Simulation summary

Crystal & Space group & Case & expt. & Functional & Remark & Result \\
\hline
HfTaSi & Fmmm, no. 69 & (110) surface, 4.5 Å thick film & - & WC & doubtful: it includes the strain energy of another functional's geometry & E_surf 2.49 J/m^2 \\
alpha-cristobalite GeO2 & P41212 & (001) surface, 7.2 Å film & - & HSE06@PBE & - & VBM depth below vacuum 9.39 eV \\
α-copper indium diselenide & - & (110) surface, 6.2 Å thick film & - & DFT (PBEsol) & doubtful: it includes the strain energy of another functional's geometry & E_surf 0.38 J/m^2 \\
AlGa3P4 & P-43m, no. 215 & neutral aluminum-on-phosphorus antisite defect (Al_P), 32-atom supercell, referenced to the pure elements & - & PET-OMat-S+D3(BJ) (machine-learned potential) & - & energy of formation 3.41 eV \\
YSc2In2N5 & Immm, no. 71 & - & - & DFT (r2SCAN) & - & calculated widest DOS gap near the Fermi level EF 1.453 eV; calculated electronic gap between occupied and empty levels 1.453 eV \\
SrCaPbSnO6 & Cm & - & - & DFT (PBE) & - & V/N 14.2 Å³ per atom \\
fcc cobalt monohydride & - & - & ordered moment = 1.3 μB (powder, for Co) & DFT (r2SCAN) & - & N(E) within ~0.4 eV of EF 0.463 states/eV per atom; spin polarization near the Fermi level -58.20 %; largest local magnetic moment (spin contribution) 1.435 μ_B \\
low cristobalite (silicon dioxide) & - & (001) surface, 7.1 Å thick film & SiO2 (amorphous): ionisation energy = 9.4 eV & RPBE & - & VBM depth below vacuum 8.05 eV \\
Mo2SeS3 & - & 2D sheet & - & hybrid DFT (HSE06) & doubtful & CBM depth below vacuum 3.59 eV \\
Mg2AsI & P3m1, no. 156 & at a (0001) biaxial strain of -0.75%, indices referred to the ordered structure's axes & - & DFT (PBE) & - & calculated widest DOS gap near the Fermi level EF 1.002 eV; calculated electronic gap between occupied and empty levels 1.002 eV \\
SnGe & F-43m & (110) surface, 6.5 Å film, hydrogen-capped & - & DFT (PBE) & - & calculated lowest direct bandgap 0.941 eV \\
ruthenium metal & Im-3m, no. 229 & - & Ru (P63/mmc): volume = 13.57 Å³/atom (diffraction) & DFT (r2SCAN) & - & V/N 13.9 Å³ per atom \\
SbGaSe2Te & - & 2D sheet & - & hybrid DFT (HSE06) & - & calculated VBM–CBM gap 0.47 eV \\
InGa2Al3N6 & Cm & O substituting for N (next to 1 Al, 1 Ga and 2 In), 1 in 18 & - & DFT (r2SCAN) & - & unit-cell parameter a 11.81 angstrom; length of lattice vector b 3.183 angstrom; unit-cell parameter c 7.636 angstrom; average bond length at the dopant site (4 nearest neighbors) 2.053 angstrom; relative change in volume per atom 0.377 % \\
Hf2Ti3C5 & R-3m, no. 166 & - & - & DFT (PBE) & - & unit-cell parameter a 3.167 angstrom; unit-cell parameter c 38.56 angstrom \\
Ru5Ir & R32, no. 155 & iridium-site platinum (Pt_Ir), 1/4 substitution & - & DFT (r2SCAN) & - & ΔE_sub 0.31 eV \\